1. ScInZnSe3 [Cmcm], neutral In vacancy, 36-atom cell: hybrid DFT (HSE06) calculated width of the largest electronic gap close to E<sub>F</sub> 1.816 eV, calculated ε(lowest unoccupied) − ε(highest occupied) 0.000 eV
2. Mg<sub>2</sub>IrInO<sub>6</sub> [No. 146], neutral V<sub>Mg</sub> (site 2 of 2), 40-atom simulation cell: hybrid DFT (HSE06) (remark: not the ground state; doubtful: the result may have an error that comes from the set-up or the analysis) calculated width of the largest electronic gap close to E<sub>F</sub> 0.398 eV
3. InGa<sub>5</sub>P<sub>6</sub> [No. 3], neutral V<sub>Ga</sub> (site 1 of 3), 24-atom simulation cell: hybrid DFT (HSE06) calculated width of the largest electronic gap close to E<sub>F</sub> 1.671 eV, calculated ε(lowest unoccupied) − ε(highest occupied) 0.000 eV
4. Al<sub>7</sub>PAs<sub>6</sub> [No. 8], Si<sub>P</sub>, 1/5 substitution: EV93 calculated width of the largest electronic gap close to E<sub>F</sub> 1.774 eV, calculated ε(lowest unoccupied) − ε(highest occupied) 0.000 eV
5. tetragonal strontium titanate [No. 140]: r2SCAN+D3(BJ) calculated width of the largest electronic gap close to E<sub>F</sub> 2.340 eV, calculated ε(lowest unoccupied) − ε(highest occupied) 2.340 eV; vs measured: band gap = 3.22 eV (perovskite, single crystal, 8 K, photoluminescence)
6. Cu2ZnSiS4 [Pmn21], Ta substituting for Cu, 12.5% Ta: DFT (r2SCAN) calculated width of the largest electronic gap close to E<sub>F</sub> 0.787 eV, calculated ε(lowest unoccupied) − ε(highest occupied) 0.000 eV; vs measured: undoped Cu2ZnSiS4 (orthorhombic, wurtzite-derived, Pmn21): band gap = 3.04 eV
7. Cd<sub>4</sub>Zn<sub>4</sub>SSe<sub>7</sub> [No. 6], Hg<sub>Cd</sub> (site 4 of 4), 1/8 substitution: evGW0@r2SCAN calculated width of the largest electronic gap close to E<sub>F</sub> 1.674 eV, calculated ε(lowest unoccupied) − ε(highest occupied) 1.674 eV
8. Co<sub>4</sub>B<sub>6</sub>O<sub>13</sub> [No. 217], Cu<sub>Co</sub>, 1/8 substitution: B3LYP (remark: not the ground state) calculated width of the largest electronic gap close to E<sub>F</sub> 2.523 eV, calculated ε(lowest unoccupied) − ε(highest occupied) 1.818 eV, net spin magnetisation per cell 22 Bohr magnetons, largest local spin magnetic moment μ<sub>spin</sub> 2.604 Bohr magnetons